Simulation summary

* MgCuO2 (R3m): DFT-r2SCAN V/N 11.5 Å^3/atom
* CsI (Fm-3m): revTPSS V/N 60.5 Å^3/atom [measured: CsI (Pm-3m): volume 47.62 Å³/atom (diffraction)]
* WC-type molybdenum phosphide, -1.5% [1-100] uniaxial strain: DFT-PBEsol V/N 14.0 Å^3/atom [measured: unstrained MoP (P-6m2): volume 14.35 Å³/atom (diffraction)]
* AlBP2 (P3m1), -3% [1-100] uniaxial strain: DFT-PBE V/N 15.8 Å^3/atom
* caesium bismuthide (Fm-3m): DFT-r2SCAN V/N 51.5 Å^3/atom
* Zn2SiO4 (Fd-3m): RPBE V/N 10.3 Å^3/atom [measured: Zn2SiO4 (R-3): volume 12.52 Å³/atom (diffraction)]
* rhombohedral lanthanum aluminum oxide, at p = 3 GPa: DFT-PBEsol V/N 10.6 Å^3/atom [measured: LaAlO3 (R-3c) at ambient pressure: volume 11.05 Å³/atom (diffraction)]
* InBN2 (P-4m2), +1% biaxial strain in the (001) plane: DFT-PBEsol V/N 10.0 Å^3/atom
* half-Heusler NaZnAs: DFT-PBEsol V/N 20.2 Å^3/atom
* α-GeTe (R3m), -1% uniaxial strain along [1-100]: SevenNet-l3i5 (machine-learned potential) V/N 28.4 Å^3/atom [measured: unstrained GeTe (Fm-3m): volume 26.81 Å³/atom (diffraction)]
* full-Heusler VFe2Ga: DFT (LDA) V/N 10.9 Å^3/atom
* Ga2InN3 (P3m1): PBE+SOC V/N 13.2 Å^3/atom
* CaSnN2 (R-3m): DFT-PBEsol V/N 18.7 Å^3/atom
* KO3Br (R3m), at p = 3 GPa: DFT-PBEsol V/N 15.0 Å^3/atom [measured: KO3Br (R3m) at ambient pressure: volume 16.95 Å³/atom (diffraction)]
* GaAl2P3 (Imm2): GFN1-xTB (tight binding) V/N 21.7 Å^3/atom
* fcc calcium: DFT-PBEsol V/N 40.6 Å^3/atom [measured: volume 43.34 Å³/atom (diffraction)]
* HfMoVC2 (R3m): SevenNet-0 (machine-learned potential) V/N 12.3 Å^3/atom
* HfTiN2 (R3m): DFT (LDA) V/N 12.8 Å^3/atom
* cubic gallium(III) arsenide, at p = 4 GPa: DFT-r2SCAN V/N 21.8 Å^3/atom [measured: GaAs (F-43m) at ambient pressure: volume 22.59 Å³/atom (diffraction)]
* AlTaCN (P3m1): optB86b-vdW V/N 12.6 Å^3/atom
* MoSi2-type Ti2Pd: DFT-r2SCAN V/N 15.9 Å^3/atom [measured: volume 16.00 Å³/atom (diffraction)]
* fcc aluminum, +1% [001] uniaxial strain: MEAM (force field) V/N 16.6 Å^3/atom [measured: unstrained Al (Fm-3m): volume 16.60 Å³/atom (diffraction)]
* rock-salt strontium telluride (Fm-3m), biaxially strained by +2.4% in the (110) plane: DFT (LDA) V/N 36.2 Å^3/atom
* BeCdSSe (P3m1), biaxially strained by -1.5% in the (0001) plane: MACE-MPA-0 (machine-learned potential) V/N 21.0 Å^3/atom
* ScAuGe (P63mc), biaxially strained by -1.5% in the (0001) plane: DFT-PBEsol V/N 17.9 Å^3/atom [measured: unstrained ScAuGe (P63mc): volume 18.34 Å³/atom (diffraction)]
* Na4H3I (Pm-3m): DFT (LDA) V/N 21.1 Å^3/atom
* rock-salt hafnium mononitride (Fm-3m): DFT-PBE V/N 11.7 Å^3/atom [measured: volume 11.53 Å³/atom (diffraction)]
* w-boron nitride, biaxially strained by -1% in the (10-10) plane: PET-OMat-S (machine-learned potential) V/N 5.9 Å^3/atom [measured: unstrained BN (F-43m): volume 5.91 Å³/atom (diffraction)]
* rock-salt scandium mononitride (Fm-3m): DFT (LDA) V/N 10.9 Å^3/atom [measured: volume 11.46 Å³/atom (diffraction)]
* BaSi (Cmcm): DFT-PBEsol V/N 30.0 Å^3/atom [measured: volume 30.97 Å³/atom (diffraction)]
* Mg2Ag2BiSb (P-4m2): PET-OMAD-S (machine-learned potential) V/N 23.4 Å^3/atom
* ordered Sn0.5Ge0.5 (F-43m): DFT-r2SCAN V/N 28.8 Å^3/atom